DFT results

| compound | symmetry | case | method | volume [Å3/atom] | lab value |
|---|---|---|---|---|---|
| strontium nickel tungstate (Sr2NiWO6) | I4/m, No. 87 | - | DFT (PBEsol) | 12.0 | volume = 12.22 Å³/atom (diffraction) |
| BaPbHf2O6 | Amm2, No. 38 | - | SevenNet-0 (machine-learned potential) | 14.7 | - |
| Ga3P2As | P3m1 | - | DFT (PBE) | 21.8 | - |
| BaPtSi | P213 | - | DFT (PBEsol) | 24.3 | - |
| InBAl2As4 | Pm | - | PET-OMat-S+D3(BJ) (machine-learned potential) | 21.5 | - |
| Sn3Si5Ge8 | Cm, No. 8 | Cm site ordering, fraction of unlike pairs = 50% | PET-OMat-S (machine-learned potential) | 24.6 | - |
| NiAs2O6 | P-31m, No. 162 | - | DFT (PBE) | 10.1 | - |
| TaOS | Pmn2_1, No. 31 | - | DFT (PBE) | 15.7 | - |
| barium stannate (BaSnO3) | Imma, No. 74 | uniaxial strain ∥ [001]: +0.8% | DFT (PBEsol) | 14.1 | unstrained BaSnO3 (Pm-3m): volume = 13.87 Å³/atom (diffraction) |
| NiAs-type nickel bismuthide | P6_3/mmc, No. 194 | +1.6% equibiaxial strain in (11-20) | DFT (PBEsol) | 19.1 | - |
| Ba3CdF8 | Pm, No. 6 | - | DFT (PBE) | 17.9 | - |
| Hg6S2SeTe3 | Cm, No. 8 | -2% equibiaxial strain in (001) | MACE-MPA-0+D3(BJ) (machine-learned potential) | 30.7 | - |
| nickel(II) sulfide (NiS) | F-43m, No. 216 | - | PET-OMat-S (machine-learned potential) | 15.8 | NiS (R3m): volume = 13.96 Å³/atom (diffraction) |
| SnPbSi2Ge4 | Fmm2 | - | DFT (PBEsol) | 25.4 | - |
| CdZnGe4O10 | Amm2, No. 38 | - | DFT (PBEsol) | 11.3 | - |
| In2TeS | Fmmm | - | PET-MAD-S 1.6 (machine-learned potential) | 29.9 | - |
| Al5P3As2 | I-4m2 | -2.25% biaxial strain in the (110) plane | DFT (r2SCAN) | 20.9 | - |
| Co4B3 | C2/c, No. 15 | uniaxial strain ∥ [001]: -0.5% | PET-OMat-S (machine-learned potential) | 8.3 | - |
| IrCo3Si4 | R3, No. 146 | -3% equibiaxial strain in (0001) | DFT (PBE) | 11.2 | - |
| Ti4CN3 | Pmmm | - | PET-MAD-S 1.6 (machine-learned potential) | 9.7 | - |
| ZrTiC2 | C2/m, No. 12 | - | DFT (LDA) | 11.1 | - |
| wurtzite indium antimonide | P6_3mc, No. 186 | - | DFT (PBE) | 36.5 | InSb (F-43m): volume = 33.98 Å³/atom (diffraction) |
| YScAlN3 | Cm | +1% uniaxial strain along [010] | DFT (r2SCAN) | 11.5 | - |
| GdTiO2S | P4/mmm | - | DFT (PBE) | 14.9 | - |